C26H12Br4FeO2S12 (C2/c): theory against experiment

Volume: calculated: rVV10 14.92 Å³/atom; r2SCAN+D3(BJ) 15.05 Å³/atom | expt.: 15.47 Å³/atom (296 K, diffraction)